{"formula": "Al2V3C2N3", "sg": "No. 160", "xc": "SevenNet-l3i5 (machine-learned potential)", "remark": "without LO-TO splitting", "highest-frequency Γ mode without LO–TO splitting [cm⁻¹]": 872}
{"formula": "AgLaCaSSe2", "sg": "No. 63", "xc": "PET-MAD-S 1.6 (machine-learned potential)", "remark": "without LO-TO splitting", "highest-frequency Γ mode without LO–TO splitting [cm⁻¹]": 234}
{"formula": "RhIrBaP2", "sg": "No. 119", "xc": "r²SCAN", "remark": "without LO-TO splitting", "highest-frequency Γ mode without LO–TO splitting [cm⁻¹]": 417}
{"formula": "Os2SrO6", "sg": "No. 193", "xc": "GGA-PBEsol", "remark": "without LO-TO splitting", "highest-frequency Γ mode without LO–TO splitting [cm⁻¹]": 655}
{"formula": "TiPt2Al", "sg": "P4/mmm", "xc": "HSE12", "remark": "without LO-TO splitting", "highest-frequency Γ mode without LO–TO splitting [cm⁻¹]": 371}
{"formula": "GaHg2AgTe4", "sg": "No. 121", "xc": "GGA-PBEsol", "remark": "without LO-TO splitting", "highest-frequency Γ mode without LO–TO splitting [cm⁻¹]": 192}
{"formula": "Al3Fe5", "sg": "No. 65", "xc": "PET-OMat-S (machine-learned potential)", "remark": "without LO-TO splitting", "highest-frequency Γ mode without LO–TO splitting [cm⁻¹]": 389}
{"formula": "EuSi2", "sg": "I41/amd", "xc": "GGA-PBEsol", "remark": "without LO-TO splitting", "highest-frequency Γ mode without LO–TO splitting [cm⁻¹]": 474}
{"formula": "titania", "sg": "No. 194", "xc": "GGA-PBEsol", "remark": "without LO-TO splitting", "highest-frequency Γ mode without LO–TO splitting [cm⁻¹]": 1003, "observed": "TiO2 (rutile, P42/mnm): highest zone-centre phonon 826 cm⁻¹ (B2g, highest Raman-active mode)"}
{"formula": "LiPt5", "sg": "No. 123", "xc": "PET-OMat-S (machine-learned potential)", "remark": "without LO-TO splitting", "highest-frequency Γ mode without LO–TO splitting [cm⁻¹]": 398}
{"formula": "BiFeLaBaO6", "sg": "No. 8", "xc": "SevenNet-0 (machine-learned potential)", "remark": "without LO-TO splitting", "highest-frequency Γ mode without LO–TO splitting [cm⁻¹]": 545}
{"formula": "CoRb3H6", "sg": "No. 225", "xc": "HSE", "remark": "without LO-TO splitting", "highest-frequency Γ mode without LO–TO splitting [cm⁻¹]": 1780}
{"formula": "SnBa6SiO2", "sg": "No. 123", "xc": "GGA-PBEsol", "remark": "without LO-TO splitting", "highest-frequency Γ mode without LO–TO splitting [cm⁻¹]": 305}
{"formula": "PtFe7", "sg": "No. 47", "xc": "HSE", "remark": "without LO-TO splitting", "highest-frequency Γ mode without LO–TO splitting [cm⁻¹]": 297}
{"formula": "Tl3Pt2", "sg": "No. 164", "xc": "GGA-PBEsol", "remark": "without LO-TO splitting", "highest-frequency Γ mode without LO–TO splitting [cm⁻¹]": 146}
{"formula": "Sc2MgSiO6", "sg": "No. 187", "xc": "SevenNet-0 (machine-learned potential)", "remark": "without LO-TO splitting", "highest-frequency Γ mode without LO–TO splitting [cm⁻¹]": 1010}
{"formula": "CoLa2MnO6", "sg": "R-3", "xc": "GGA-PBEsol", "remark": "without LO-TO splitting", "highest-frequency Γ mode without LO–TO splitting [cm⁻¹]": 611, "observed": "CoLa2MnO6 (P21/c): highest zone-centre phonon 646 cm⁻¹ (polycrystal, 300 K, Raman)"}
{"formula": "Cd4MgS3Se2", "sg": "No. 160", "xc": "GGA-PBEsol", "remark": "without LO-TO splitting", "highest-frequency Γ mode without LO–TO splitting [cm⁻¹]": 355}
{"formula": "FeCaSb2O6", "sg": "No. 146", "xc": "PET-OMat-S (machine-learned potential)", "remark": "without LO-TO splitting", "highest-frequency Γ mode without LO–TO splitting [cm⁻¹]": 639}
{"formula": "Ni5Fe3Mn2", "sg": "No. 123", "xc": "GGA-PBEsol", "remark": "without LO-TO splitting", "highest-frequency Γ mode without LO–TO splitting [cm⁻¹]": 291}
{"formula": "Mo2WTaS8", "sg": "No. 156", "xc": "rVV10", "remark": "without LO-TO splitting", "highest-frequency Γ mode without LO–TO splitting [cm⁻¹]": 435}
{"formula": "TaRh2B4", "sg": "Immm", "xc": "HSE", "remark": "without LO-TO splitting", "highest-frequency Γ mode without LO–TO splitting [cm⁻¹]": 762}
{"formula": "Fe2PtAlC", "sg": "P4/mmm", "xc": "r²SCAN", "remark": "doubtful; without LO-TO splitting", "highest-frequency Γ mode without LO–TO splitting [cm⁻¹]": 648}
{"formula": "Ta5Mn2", "sg": "No. 139", "xc": "MACE-MPA-0 (machine-learned potential)", "remark": "without LO-TO splitting", "highest-frequency Γ mode without LO–TO splitting [cm⁻¹]": 191}
{"formula": "NiMn5", "sg": "No. 38", "xc": "SevenNet-0 (machine-learned potential)", "remark": "without LO-TO splitting", "highest-frequency Γ mode without LO–TO splitting [cm⁻¹]": 273}
{"formula": "AgAu4", "sg": "No. 87", "xc": "EAM (force field)", "remark": "without LO-TO splitting", "highest-frequency Γ mode without LO–TO splitting [cm⁻¹]": 142}
{"formula": "Ni3Au4Mn2", "sg": "No. 12", "xc": "PET-OMat-S (machine-learned potential)", "remark": "without LO-TO splitting", "highest-frequency Γ mode without LO–TO splitting [cm⁻¹]": 217}
{"formula": "CoVGe", "sg": "No. 129", "xc": "PET-OMat-S (machine-learned potential)", "remark": "without LO-TO splitting", "highest-frequency Γ mode without LO–TO splitting [cm⁻¹]": 326}
{"formula": "dipotassium oxide", "sg": "No. 62", "xc": "GGA-PBEsol", "remark": "without LO-TO splitting", "highest-frequency Γ mode without LO–TO splitting [cm⁻¹]": 318}
{"formula": "Sc2GeO4", "sg": "No. 227", "xc": "SevenNet-0 (machine-learned potential)", "remark": "without LO-TO splitting", "highest-frequency Γ mode without LO–TO splitting [cm⁻¹]": 517}
{"formula": "B2NSb", "case": "2D form", "xc": "SevenNet-0 (machine-learned potential)", "remark": "doubtful: it relaxed to a cell whose proportions differ from the given one's by over 8%; without LO-TO splitting", "highest-frequency Γ mode without LO–TO splitting [cm⁻¹]": 1143}
{"formula": "SrBa2Sb2", "sg": "No. 164", "xc": "DFT-LDA", "remark": "without LO-TO splitting", "highest-frequency Γ mode without LO–TO splitting [cm⁻¹]": 125}